{"compound": "Ca3FeNb2O9", "space_group": "P-3m1, no. 164", "system": "at 3 gigapascals", "method": "DFT-LDA", "remark": "doubtful: the run may have ended in a false, metastable or unconverged electronic or spin state", "electronic DOS in a window of about ±0.4 eV centered on the Fermi energy [states/eV per atom]": 0.180, "spin polarisation of the electronic states near the Fermi level [%]": -61.25, "maximum site-projected spin moment [μ_B]": 3.556}
{"compound": "NiCu", "space_group": "Pm-3m, no. 221", "method": "HSE", "magnetic moment per atom [Bohr magnetons per atom]": 0.30}
{"compound": "BaMg2Si2O7", "space_group": "C2/c", "measured": "volume = 13.19 Å³/atom (diffraction)", "method": "r²SCAN", "mean atomic volume [Å^3/atom]": 13.2}
{"compound": "Nb3Ru", "space_group": "Pm-3n, no. 223", "method": "HSE", "theoretical energy band gap [eV]": 0.00}
{"compound": "Nb2Ru2GeSi", "space_group": "Pmc21", "method": "GGA-PBEsol", "electronic DOS in a window of about ±0.4 eV centered on the Fermi energy [states/eV per atom]": 0.677}
{"compound": "AgBGeSe4", "space_group": "I-4, no. 82", "method": "MACE-MPA-0+D3(BJ) (machine-learned potential)", "lowest ω_opt(Γ) (< 0 if imaginary) [cm^-1]": 53.26}
{"compound": "ReTiSe4", "space_group": "Cmmm, no. 65", "method": "OFR2", "enthalpy of formation [eV per atom]": -0.50}
{"compound": "PtNi2Cu3", "space_group": "Amm2, no. 38", "system": "applied [001]–[100] shear of +2.25%", "method": "GGA-PBEsol", "electronic DOS in a window of about ±0.2 eV centered on the Fermi energy [states/eV per atom]": 0.709, "E_strain [meV per atom]": 0.795, "shearing stress (τ) [GPa]": 0.946}
{"compound": "Ni2AuCuIn2", "space_group": "P3m1, no. 156", "method": "r²SCAN", "electronic DOS in a window of about ±0.2 eV centered on the Fermi energy [states/eV per atom]": 0.455}
{"compound": "GeAsSe", "space_group": "Pnna, no. 52", "system": "under uniaxial strain of +4.5% in the [100] direction, other dimensions fixed", "method": "HSE06+D3(BJ)", "theoretical energy band gap [eV]": 2.09}
{"compound": "VRe2", "space_group": "Fd-3m, no. 227", "method": "MACE-MPA-0 (machine-learned potential)", "enthalpy of formation [eV per atom]": 0.20}
{"compound": "Na2ZnSiS4", "space_group": "Pc, no. 7", "system": "lattice parameters set to Ag2ZnSiS4 values", "method": "r²SCAN", "remark": "doubtful", "directionally averaged hole effective mass (harmonic mean) [m_e]": 2.745}
{"compound": "LaCe2Sn3Bi6", "space_group": "C2/m, no. 12", "method": "MACE-MPA-0 (machine-learned potential)", "mean atomic volume [Å^3/atom]": 29.6}
{"compound": "monoclinic AgCNS", "system": "applied [100]–[010] shear of +6.75%", "measured": "AgCNS (C2/c): band gap = 3.4 eV (powder, nanostructure, diffuse reflectance)", "method": "HSE", "theoretical energy band gap [eV]": 3.54}
{"compound": "MgPd2Ag", "space_group": "P4/mmm, no. 123", "method": "AM05", "compression modulus [GPa]": 129}
{"compound": "IrCu3", "space_group": "C2/m, no. 12", "system": "under biaxial strain of +2% in the (001) plane, other dimensions fixed", "method": "GGA-PBEsol", "electronic DOS in a window of about ±0.2 eV centered on the Fermi energy [states/eV per atom]": 0.708, "Fermi-surface average of vF [10⁵ m/s]": 3.635, "E_strain [meV per atom]": 13.07, "avg. in-plane stress (+ = tension) [GPa]": 8.377}
{"compound": "LiHg2GaTe4", "space_group": "I-4, no. 82", "method": "r²SCAN", "mean atomic volume [Å^3/atom]": 32.5}
{"compound": "Mn2PtAl3", "space_group": "Pmmm, no. 47", "system": "UUDD spin arrangement", "method": "HISS", "remark": "doubtful: it relaxed to a cell whose proportions differ from the given one's by over 8%", "magnetic moment per atom [Bohr magnetons per atom]": 0.00}
{"compound": "Sr2TiIrO6", "space_group": "C2/m, no. 12", "system": "lattice parameters set to Sr2HfIrO6 values", "method": "GGA-PBEsol", "compression modulus [GPa]": 137}
{"compound": "MnFe11Co4Pd2Ni2", "space_group": "I4mm, no. 107", "method": "PET-OMat-S (machine-learned potential)", "compression modulus [GPa]": 158}
{"compound": "WSeTe", "space_group": "P1, no. 1", "method": "r2SCAN+D3(BJ)", "enthalpy of formation [eV per atom]": -0.30}
{"compound": "Ca3HfTiMnO9", "space_group": "P3m1, no. 156", "method": "mBJ", "directionally averaged hole effective mass (harmonic mean) [m_e]": 1.467, "maximum site-projected spin moment [μ_B]": 2.529}
{"compound": "chalcopyrite AgGaS2", "measured": "refractive index = 2.32 (chalcopyrite)", "method": "GGA-PBEsol", "E_onset (α = 10 μm⁻¹) [eV]": 2.287, "reflectivity R(λ = 589 nm) [%]": 27.34, "optical constant n at 589 nm": 3.150, "k at 589 nm": 0.343, "optical constant n at 193 nm": 2.376, "k at 193 nm": 1.989}
{"compound": "Hg5Se4Te", "space_group": "R3m, no. 160", "method": "AM05", "theoretical energy band gap [eV]": 0.00}
{"compound": "C9H11ClN2O", "space_group": "P-1, no. 2", "method": "HISS", "remark": "doubtful", "directionally averaged hole effective mass (harmonic mean) [m_e]": 1.756}
{"compound": "Pb5CdSn2S8", "space_group": "Cm, no. 8", "method": "HSE", "theoretical minimum direct energy gap [eV]": 1.093}
{"compound": "U2Rh2Sn", "space_group": "P4/mbm, no. 127", "system": "+1.5% biaxial strain parallel to (001)", "method": "GGA-PBEsol", "mean atomic volume [Å^3/atom]": 19.9}
{"compound": "C4H12P10S8", "space_group": "P-1, no. 2", "system": "at 2 gigapascals", "method": "HSE06+D3(BJ)", "theoretical minimum direct energy gap [eV]": 1.014}
{"compound": "MgFe2B2", "space_group": "I4/mmm", "method": "MACE-MPA-0 (machine-learned potential)", "remark": "not the ground state", "Voigt–Reuss–Hill shear modulus [GPa]": 66.28, "Hill Young's modulus EH [GPa]": 171.8, "second-order elastic constant C11 [GPa]": 202.3, "second-order elastic constant C12 [GPa]": 141.9, "second-order elastic constant C13 [GPa]": 95.45, "second-order elastic constant C33 [GPa]": 198.2}
{"compound": "Tm2PdPtSb2", "space_group": "P-4m2, no. 115", "method": "HSE", "remark": "doubtful", "theoretical energy band gap [eV]": 0.35}
{"compound": "Ca5Se4Te", "space_group": "I4/m, no. 87", "method": "DFT-LDA", "enthalpy of formation [eV per atom]": -2.10}
{"compound": "zircon-type ZrSiO4", "system": "-1% biaxial strain parallel to (110)", "method": "GLLB-SC", "theoretical minimum direct energy gap [eV]": 8.478}